DFT results

crystal & symmetry & case & method & result & experimental value \\
\hline
AgAlSi2As2P2(110) surface & No. 81 & - & r2SCAN & surface energy 0.9 J/m² & - \\
CdAu2SnSe4 & C2/c & - & HSE06 & computed least direct gap 0.55 eV & - \\
Ca3La2C10 & No. 71 & - & r2SCAN & least plasma energy over polarisations 2.86 eV; ratio of the second-greatest to the greatest of the three principal plasma energies 0.74; share of sunlight that a flat surface absorbs 49 %; transmittance of daylight through a film 10 nm thick 96 %; plasmonic quality −ε1/ε2 at 633 nm 0.00; reflectance at 633 nm 21 % & - \\
NbV2 & No. 227 & - & PBEsol & net moment 0.0 μB per atom & - \\
Bi2SeS2 & No. 166 & temperature: 900, carriers: holes, doping: 19 & strained cells' stresses (r2SCAN+rVV10) & longitudinal modulus, as AMSET was given it 62 GPa & - \\
BaSb2F12 & P-1 & - & r2SCAN+rVV10 & density 4.86 g/cm³; energy above competing phases -52 meV/atom; cohesive energy 4.17 eV/atom & - \\
Sr2MgTeO6 & No. 12 & - & r2SCAN & density-of-states mass of the electrons 0.45 mₑ; density-of-states mass of the holes 5.58 mₑ; electrons' least distance to the next band, among the states near their edge 1.66 eV; electron mass in the lightest direction 0.43 mₑ; electron mass in the heaviest direction 0.48 mₑ; distance from the electrons' edge to the other spin's 0.00 eV & - \\
La2NiS & No. 63 & - & r2SCAN & bulk modulus 58 GPa & - \\
KAl3SnBiSb3 & No. 156 & - & r2SCAN & energy of formation -0.2 eV per atom & - \\
PrVO4 & No. 88 & - & r2SCAN+U & volume 13 Å³ per atom & - \\
LiCa3Mg5P5S & P3m1 & - & HSEsol & net moment 0.0 μB per atom & - \\
SmNi2Si2 & No. 139 & - & r2SCAN & volume 15 Å³ per atom & volume 15.30 Å³/atom (diffraction) \\